Computed values

r2SCANh run on Bi₃FeMo₂O₁₂ [C2/c] finished: formation energy = -1.77 eV/atom
HSEsol run on orthorhombic SiP [Cmc2₁] finished: formation energy = -0.17 eV/atom [measured: formation enthalpy = -62 kJ/mol (298 K, relative to white phosphorus)]
AM05 run on wurtzite-derived Zn₂PN₃ finished: formation energy = -0.43 eV/atom
PBE run on monoclinic Li2ZrO3 [C2/c] finished: formation energy = -2.73 eV/atom [measured: formation enthalpy = -1777 kJ/mol (298.15 K, isoperibol solution calorimetry)]
HSE06 run on Heusler Pd2ZrAl [Fm-3m] finished: formation energy = -0.94 eV/atom
optB86b-vdW run on Ni₂TiAl [Fm3̄m] finished: formation energy = -0.64 eV/atom
r2SCAN-L run on sigma-Ta₂Al finished: formation energy = -0.28 eV/atom [measured: formation enthalpy = -34.2 kJ/mol (298 K, Knudsen effusion mass spectrometry)]
vdW-DF-cx run on perovskite BaZrS₃ finished: formation energy = -1.97 eV/atom
OFR2 run on wurtzite CdS [P6₃mc] finished: formation energy = -0.71 eV/atom [measured: formation enthalpy = -162 kJ/mol (α (hexagonal), 298 K)]
PET-OMat (a learned potential that was trained on PBE), at its own relaxed structure and not DFT's run on Cr₃B₄ [Immm] finished: formation energy = -0.46 eV/atom [measured: formation enthalpy = -281.2 kJ/mol (orthorhombic, 298 K)]
LAK run on Cs₂NaBiCl₆ [Fm3̄m] finished: formation energy = -1.96 eV/atom
LDA run on FeSi-type OsSi [P2₁3] finished: formation energy = -0.40 eV/atom [measured: formation enthalpy = -0.338 eV/atom (298 K)]
BEEF-vdW run on KCN [Pmmn] finished: formation energy = -0.40 eV/atom [measured: KCN (Fm-3m): formation enthalpy = -113 kJ/mol (298 K)]
MS2 run on Ti₃AlC₂ MAX phase finished: formation energy = -0.84 eV/atom
RPBE run on cubic perovskite CsCaCl₃ [Pm3̄m] finished: formation energy = -2.26 eV/atom
PBE run on NbCo₃ [P6₃mc] finished: formation energy = -0.11 eV/atom [measured: NbCo3 (phase not stated): formation enthalpy = -14.1 kcal/mol, or -0.153 eV/atom (298 K)]
vdW-DF-cx run on ErPt3 [Pm-3m] finished: formation energy = -1.09 eV/atom [measured: formation enthalpy = -374.4 kJ/mol (powder, direct synthesis calorimetry)]
r2SCAN-L run on chalcopyrite AgGaTe₂ finished: formation energy = -0.32 eV/atom [measured: formation enthalpy = -119.6 kJ/mol, or -0.3099 eV/atom (298 K, EMF)]
vdW-DF3-opt2 run on V5Si3 [I4/mcm] finished: formation energy = -0.57 eV/atom [measured: formation enthalpy = -400 kJ/mol (298 K)]
SCAN run on defect chalcopyrite CdIn₂Te₄ finished: formation energy = -0.43 eV/atom
PBE+D3 run on A15 V₃Sn finished: formation energy = -0.09 eV/atom [measured: formation enthalpy = -66.9 kJ/mol (cubic, 298 K)]
optB88-vdW run on cementite-type Pd₃Si finished: formation energy = -0.55 eV/atom [measured: formation enthalpy = -253 kJ/mol (298 K)]
r2SCAN+D4 run on demicheleite-(Cl) (BiSCl) [Pnma] finished: formation energy = -0.82 eV/atom [measured: formation enthalpy = -208 kJ/mol (give or take 0.023, at 298 K, from decomposition pressures)]
optB86b-vdW run on antifluorite Mg₂Ge [Fm3̄m] finished: formation energy = -0.30 eV/atom [measured: formation enthalpy = -0.398 eV/atom]